Computed values

SOGGA gives ZrAu2Al (P6_3/mmc) (-2.4% biaxial strain in the (0001) plane) a V/N of 18 Å³/atom. r²SCAN-L gives AuGeSb (F-43m) (+3% uniaxial strain along [110]) a V/N of 24 Å³/atom. optB88-vdW gives C6H11AuCl2S3 (P212121) (+2% uniaxial strain along [001]) a V/N of 12 Å³/atom. Experiment gives unstrained C6H11AuCl2S3 (P212121) a volume of 12.50 Å³/atom (173 K, diffraction). DFT-PBEsol predicts that HfZr2VN4 (Cm) has a V/N of 11 Å³/atom. DFT-PBEsol predicts that Al6NP4As (P3m1) has a V/N of 19 Å³/atom. SevenNet-0 (machine-learned potential) gives ordered In2Se0.5S0.5 (R-3m) (at 2 GPa) a V/N of 26 Å³/atom. MACE-MPA-0 (machine-learned potential) predicts that RuCoNiSi6 (Imm2) has a V/N of 14 Å³/atom. HSE06+D3(BJ) predicts that C6H8Al2O4 (P-1) (at 3 GPa) has a V/N of 8 Å³/atom. DFT-PBEsol predicts that InAl4N2As3 (R3m) has a V/N of 18 Å³/atom. r²SCAN+D3(BJ)-ATM+SOC predicts that TaWSSe3 (P-3m1) (at 8 GPa) has a V/N of 19 Å³/atom. SevenNet-l3i5 (machine-learned potential) predicts that AuPbTeF (P4/nmm) has a V/N of 23 Å³/atom. DFT (LDA) gives ordered Si0.25Ge0.75 (P3m1) (+3% biaxial strain in the (0001) plane) a V/N of 22 Å³/atom. DFT-PBEsol gives YZnAl (Imm2) a V/N of 20 Å³/atom. MS1 predicts that B2 IrAl has a V/N of 13 Å³/atom. DFT-r2SCAN predicts that AgSn5Sb4 (I4/mmm) has a V/N of 28 Å³/atom. PET-OMat-S (machine-learned potential) predicts that CoNi3Cu2 (P3m1) (-1.2% uniaxial strain along [11-20]) has a V/N of 11 Å³/atom. DFT-PBEsol gives TiNb3Ga4 (Pmm2) a V/N of 16 Å³/atom. DFT-PBEsol predicts that ordered Si0.5Sn0.5 (P6_3mc) (+1% biaxial strain in the (0001) plane) has a V/N of 27 Å³/atom. DFT-r2SCAN predicts that Cs6TaNbTe8 (P-43m) has a V/N of 49 Å³/atom. DFT-r2SCAN gives Ga2Al5P4As3 (R3m) (+1% biaxial strain in the (10-10) plane) a V/N of 22 Å³/atom. r²SCAN-L gives B11 TiAu (P4/nmm) (-0.8% uniaxial strain along [001]) a V/N of 17 Å³/atom. Experimentally, unstrained TiAu (Pm-3m) has a volume of 17.23 Å³/atom (diffraction). DFT-HSE06 predicts that Ta3MoCo2Cu2 (P4mm) has a V/N of 15 Å³/atom. DFT-r2SCAN gives TiMn2Fe5 (I4/mmm) (at 5 GPa) (remark: doubtful: it relaxed to a cell whose proportions differ from the given one's by over 8%) a V/N of 13 Å³/atom. DFT-PBEsol gives Sr2Ca2MgCdP4 (Cm) a V/N of 24 Å³/atom.